Computed values

compound  symmetry  case  method  computed bandgap energy [eV]  expt.
LaB₂C₂  I4/mcm, #140  in the unit cell of YB₂C₂  DFT-HSE06  0.00  -
TaTi₃N₂  Imm2, #44  -  DFT-HSE06  0.00  -
RbBrF₆ (rubidium hexafluorobromate(V))  R3̄m, #166  +3% (101̄0) biaxial strain, out-of-plane dimension fixed  DFT-HSE06  5.35  -
Sr2ThS4  Cmmm  -  DFT-HSE06  3.51  -
AgLu₂P₂O  C2/m, #12  -  HSE03  0.22  -
NbCaNO₂  I4cm, #108  in the unit cell of SrNbNO₂  HISS  3.68  unstrained NbCaNO2 (alloy, Pnma): band gap = 2.1 eV (optical absorption edge)
LaH₂Br  R3̄m, #166  -  HSE06+D3  3.21  -
beta-Sn3N4  P63/m  -  DFT-HSE06  1.49  Sn3N4 (γ, spinel, Fd-3m): band gap = 1.55 eV
BaMgAl  I4/mmm  +1% uniaxial strain along [110]  DFT-HSE06  0.00  -
10H-SiC  P3m1  at 12 GPa  DFT-HSE06  2.94  SiC (α, P63mc) at ambient pressure: band gap = 3.0 eV (300 K)
HfSnO4  C2/c  -0.75% biaxial strain in the (100) plane  DD-r²SCANH  5.95  -
La₃Rb₃S₃Te₂Se  Cm, #8  -  DFT-HSE06  2.68  -
BiSBr (bismuth sulfide bromide)  P2₁/m, #11  -  evGW0@r²SCAN  2.64  BiSBr (Pnma): optical gap = 1.96 eV (optical absorption)
InAuScLi  F4̄3m, #216  -  SCAN0  1.14  -
C54-titanium disilicide  -  uniaxially strained by +2.4% along [100]  DFT-HSE06  0.00  unstrained TiSi2 (face-centred orthorhombic, Fddd): band gap = 0 eV (a metal, no gap)
FeSi  Pm-3m  +2% biaxial strain in the (111) plane, other dimensions held  DFT-HSE06  0.00  unstrained FeSi (cubic B20, P213): band gap = 0.07 eV (single crystal, 10 K, infrared reflectivity with Kramers-Kronig analysis)
AlGaSc₂N₄  P2/m, #10  -  evGW@r²SCAN  2.72  -
alpha-molybdenum(IV) telluride  -  under uniaxial strain of +2.25% in the [11̄00] direction, other dimensions fixed  DFT-HSE06  1.09  unstrained MoTe2 (2H, P63/mmc): band gap = 0.88 eV (300 K, infrared measurement at ambient conditions)
Ga₂CdSiO₆  R3, #146  -  HLE16  3.27  -
Ta3Nb3S4  Amm2  -  r²SCAN+rVV10+SOC  0.00  -
GaAu₂  P6₃/mmc, #194  -  DFT-HSE06  0.00  -
Zn₃BeS₂Se₂  Cmm2, #35  -  GLLB-SC  3.57  -
ordered Ga₀.₁₂₅Al₀.₈₇₅N  Cmmm, #65  +2% biaxial strain parallel to (001)  DFT (LDA)  2.80  -
In₄ScLuS₈  C2/m, #12  -2% biaxial strain parallel to (010)  r²SCAN+SOC  0.00  -
Pt₃Rb₂Te₄  Fmmm, #69  in the unit cell of Cs₂Pt₃Te₄  mTASK  1.70  -
ZnMg₅O₆  P4/mmm, #123  +3% (001) biaxial strain, out-of-plane dimension fixed  DFT (LDA)  2.64  -
Al₄S₄TeSe  Cm, #8  -  HSE06+D3(BJ)  1.45  -
AlSCl  P3m1, #156  uniaxially strained by +1% along [11̄00]  HSE06+D3  4.90  -
AgGaSe2  P-4m2  -  DFT-HSE06  0.91  AgGaSe2 (I-42d): band gap = 1.8 eV (powder, optical band gap)
LiO (dilithium peroxide)  P4₂/mnm, #136  uniaxially strained by +0.8% along [100]  rSCAN  3.98  unstrained LiO (P63/mmc): optical gap = 3.0 eV (powder, 295 K, UV/Vis diffuse reflectance)
Ni₂CoTa  Fmmm, #69  -  DFT-PBEsol  0.00  -
LaS₂ (lanthanum disulphide)  C2/m, #12  in the unit cell of LaSe₂  DFT-HSE06  2.87  -